DFT results

With a calculation of Ce³⁺'s light (PBEsol ΔSCF and a learned potential's force constants), we obtain for La2BrClF4 in R3m, No. 160 a width per band of the emission doublet of trivalent cerium at 300 K of 318 meV. Calculations on CaYSi4N7 in P6_3, No. 173 with a calculation of Ce³⁺'s light (PBEsol ΔSCF and a learned potential's force constants) yield a width per band of the emission doublet of trivalent cerium at 300 K of 361 meV.